Simulation summary

With mBJ+SOC, we obtain for BaTiO3 [P3m1, trigonal] a computed band gap of 2.9 eV. Experimentally, BaTiO3 (perovskite, P4mm) has a band gap of 3.3 eV (approximate). With HSE, we obtain for Rh8Cu [I4/mmm] (on the lattice of Co8Cu) (remark: doubtful: it relaxed to a cell whose proportions differ from the given one's by over 8%) a computed band gap of 0.0 eV. Calculations on Cd6Zn2Se5Te3 [P3m1, trigonal] (+2.25% shear strain between [0001] and [1-100]) with TPSSh yield a computed band gap of 0.8 eV. With TM, we obtain for SbAs [Imm2] a computed band gap of 0.0 eV. As measured, SbAs (R3m) has a band gap of 0 eV (metallic, no gap).